DFT results

Crystal  Symmetry  System  Theory  Remark  Result  measured
γ-iron orthosilicate  Fd-3m  -  DFT (PBE)  -  density of states within about 0.4 eV of the Fermi level 0.390 states/eV per atom; spin polarisation near the Fermi level -99.87 %; largest spin moment on one atom 3.547 μB  Fe2SiO4 (olivine, Pnma): ordered moment 4.27 μB (for Fe, 40 K, neutron powder diffraction)
La1 Li1 Sb2  P4/nmm  Y atom occupying a La lattice site, 1 in every 8 substituted  RPBE  doubtful  density of states within about 0.4 eV of the Fermi level 0.244 states/eV per atom  -
ReO3-type molybdenum trioxide  Pm-3m  -  DFT (PBEsol)  doubtful  density of states within about 0.4 eV of the Fermi level 0.193 states/eV per atom  -
N3 Nb1 Ta2  P-6  -  optB88-vdW  doubtful  density of states within about 0.4 eV of the Fermi level 0.153 states/eV per atom  -
Mo<sub>2</sub>N (dimolybdenum nitride)  P6<sub>3</sub>/mmc  neutral C interstitial, 24-atom host supercell  PW91  -  density of states within about 0.4 eV of the Fermi level 0.529 states/eV per atom  -
SnTiSe4  -  In substituting for Sn in a sheet, 16.7% In  DFT (PBEsol)  -  density of states within about 0.4 eV of the Fermi level 0.312 states/eV per atom  -
L21-Ni<sub>2</sub>TiAl  -  neutral Ti vacancy, 32-atom host supercell  DFT (PBEsol)  -  density of states within about 0.4 eV of the Fermi level 0.770 states/eV per atom  -
C3 Hf2 Mo2  R3m  neutral Hf vacancy (3-fold site), 28-atom host supercell  DFT (r2SCAN)  -  density of states within about 0.4 eV of the Fermi level 0.442 states/eV per atom  -
TaNbAsP  Imm2  neutral As-on-P antisite, 36-atom cell  DFT (PBE)  -  density of states within about 0.4 eV of the Fermi level 0.234 states/eV per atom  -
In2Bi  P-6m2  neutral In vacancy (11-fold site), 27-atom cell  DFT (r2SCAN)  -  density of states within about 0.4 eV of the Fermi level 0.446 states/eV per atom  -
ordered Sn<sub>0.625</sub>Ge<sub>0.375</sub>  P-43m  P atom occupying a Ge lattice site, 1 in every 12 substituted  DFT (PBEsol)  -  density of states within about 0.4 eV of the Fermi level 0.140 states/eV per atom  -
Co3 Ni1 Si4  R3  -  DFT (LDA)  -  density of states within about 0.4 eV of the Fermi level 0.336 states/eV per atom  -